Calculated properties

Task: estimate the PBEsol result for La$_2$GeSiO$_7$ (No. 8) (remark: without LO-TO splitting).
Answer: top zone-centre optical mode 947 cm⁻¹

Q: What does LDA give for sodium thiophosphate (No. 114) (at 1.5 GPa) (remark: without LO-TO splitting)?
A: The top zone-centre optical mode is 556 cm⁻¹.
Experimentally, Na3PS4 (P-421c) at ambient pressure has a highest zone-centre phonon of 570 cm⁻¹ (powder, 100 K, Raman).

Task: estimate the r2SCAN result for TiHfB$_4$ (No. 191) (uniaxially strained by +2.4% along [0001]) (remark: without LO-TO splitting).
Answer: top zone-centre optical mode 876 cm⁻¹

Task: estimate the r2SCAN result for Pb$_2$Ir$_3$Se$_2$ (No. 166) (remark: without LO-TO splitting).
Answer: top zone-centre optical mode 264 cm⁻¹

Task: estimate the MACE-MPA-0+D3(BJ) (machine-learned potential) result for SnGe$_2$SiO$_8$ (No. 156) (remark: without LO-TO splitting).
Answer: top zone-centre optical mode 1106 cm⁻¹

Q: What does PBEsol+D3(BJ) give for silver copper sulfide (No. 63) (-3.6% equibiaxial strain in (010)) (remark: doubtful: it relaxed to a cell whose proportions differ from the given one's by over 8%; without LO-TO splitting)?
A: The top zone-centre optical mode is 330 cm⁻¹.

Task: estimate the LDA result for Al$_4$P$_2$AsSb (No. 111) (remark: without LO-TO splitting).
Answer: top zone-centre optical mode 403 cm⁻¹

Task: estimate the LDA result for epsilon-molybdenum(VI) oxide (remark: without LO-TO splitting).
Answer: top zone-centre optical mode 1037 cm⁻¹
As measured, MoO3 (Pnma) has a highest zone-centre phonon of 996 cm⁻¹ (298 K, b_u Mo-O1 stretch, infrared spectroscopy).

Task: estimate the PET-OMat-S (machine-learned potential) result for ZnCdTe$_2$ (No. 160) (-1% equibiaxial strain in (0001)) (remark: without LO-TO splitting).
Answer: top zone-centre optical mode 166 cm⁻¹

Q: What does PBE give for B2 LaMg (No. 221) (-1% equibiaxial strain in (001)) (remark: without LO-TO splitting)?
A: The top zone-centre optical mode is 196 cm⁻¹.

Task: estimate the LDA result for PdRb$_2$Te$_2$ (No. 71) (+1.5% equibiaxial strain in (001)) (remark: without LO-TO splitting).
Answer: top zone-centre optical mode 201 cm⁻¹

Q: What does PET-OMAD-S (machine-learned potential) give for Au$_2$LiAs$_2$ (No. 139) (remark: without LO-TO splitting)?
A: The top zone-centre optical mode is 267 cm⁻¹.

Task: estimate the PET-OMat-S (machine-learned potential) result for GeSiO$_4$ (No. 65) (uniaxially strained by +2% along [001]) (remark: without LO-TO splitting).
Answer: top zone-centre optical mode 833 cm⁻¹

Task: estimate the r2SCAN result for Zn$_2$Hg$_2$CdTe$_5$ (No. 44) ([100] axis strained by +2.25%, remaining dimensions unchanged) (remark: without LO-TO splitting).
Answer: top zone-centre optical mode 172 cm⁻¹

Task: estimate the PBEsol result for HfZrO4 (P-4m2) (remark: without LO-TO splitting).
Answer: top zone-centre optical mode 656 cm⁻¹

Task: estimate the PBEsol result for Al$_2$GaAs$_3$ (No. 156) (remark: without LO-TO splitting).
Answer: top zone-centre optical mode 369 cm⁻¹

Q: What does SevenNet-0 (machine-learned potential) give for Ni3PdGe4 (Pm) (remark: without LO-TO splitting)?
A: The top zone-centre optical mode is 253 cm⁻¹.

Task: estimate the Stillinger-Weber (force field) result for Cd$_3$S$_2$Se (No. 156) (-2% equibiaxial strain in (0001)) (remark: without LO-TO splitting).
Answer: top zone-centre optical mode 381 cm⁻¹

Task: estimate the PBE result for SnGeSi$_6$ (No. 160) (+3.6% equibiaxial strain in (0001)) (remark: without LO-TO splitting).
Answer: top zone-centre optical mode 452 cm⁻¹

Task: estimate the r2SCAN result for a sheet of Al2SeS (remark: without LO-TO splitting).
Answer: top zone-centre optical mode 478 cm⁻¹

Task: estimate the PET-MAD-S 1.6+D3(BJ) (machine-learned potential) result for ordered RbTa0.5Nb0.5S3 (Fm-3m) (constrained to the K2TaNbS6 lattice) (remark: without LO-TO splitting).
Answer: top zone-centre optical mode 475 cm⁻¹

Q: What does MACE-MPA-0 (machine-learned potential) give for lithium bismuthate (No. 167) (remark: without LO-TO splitting)?
A: The top zone-centre optical mode is 635 cm⁻¹.

Task: estimate the optB88-vdW result for Zn$_4$TeSe$_3$ (No. 160) (remark: without LO-TO splitting).
Answer: top zone-centre optical mode 243 cm⁻¹

Q: What does rigid-ion Morse (force field) give for Ba3Zr2SnO9 (P4/mmm) (remark: without LO-TO splitting)?
A: The top zone-centre optical mode is 835 cm⁻¹.

Task: estimate the PBE result for wurtzite SiGe (P63mc) (-3% uniaxial strain along [11-20]) (remark: without LO-TO splitting).
Answer: top zone-centre optical mode 408 cm⁻¹
Measurements on Si0.5Ge0.5 (diamond-type random alloy, Fd-3m) find a highest zone-centre phonon of 490 cm⁻¹ (film, 300 K, Raman scattering).

Task: estimate the SevenNet-l3i5 (machine-learned potential) result for MoCrCSi (No. 160) (remark: without LO-TO splitting).
Answer: top zone-centre optical mode 588 cm⁻¹

Q: What does MACE-MPA-0 (machine-learned potential) give for In4P2AsSb (P-4m2) (at 8 GPa) (remark: without LO-TO splitting)?
A: The top zone-centre optical mode is 342 cm⁻¹.

Q: What does PBE give for hexagonal close-packed zinc (uniaxially strained by -1% along [0001]) (remark: without LO-TO splitting)?
A: The top zone-centre optical mode is 133 cm⁻¹.
As measured, unstrained Zn (hcp, P63/mmc) has a highest zone-centre phonon of 4.57 THz (80 K, Γ3+ mode).

Task: estimate the GFN1-xTB (tight binding) result for fluorite-type cobalt disilicide (uniaxially strained by +3% along [111]) (remark: without LO-TO splitting).
Answer: top zone-centre optical mode 330 cm⁻¹

Q: What does PBEsol give for a 2D slab of BiSbS$_3$ (remark: without LO-TO splitting)?
A: The top zone-centre optical mode is 276 cm⁻¹.

Q: What does PET-MAD-S 1.6 (machine-learned potential) give for B1 zirconium nitride (+1.5% biaxial (001) strain at constant perpendicular cell length) (remark: without LO-TO splitting)?
A: The top zone-centre optical mode is 473 cm⁻¹.

Task: estimate the PET-MAD-S 1.6 (machine-learned potential) result for VBGe$_2$ (No. 160) (remark: without LO-TO splitting).
Answer: top zone-centre optical mode 482 cm⁻¹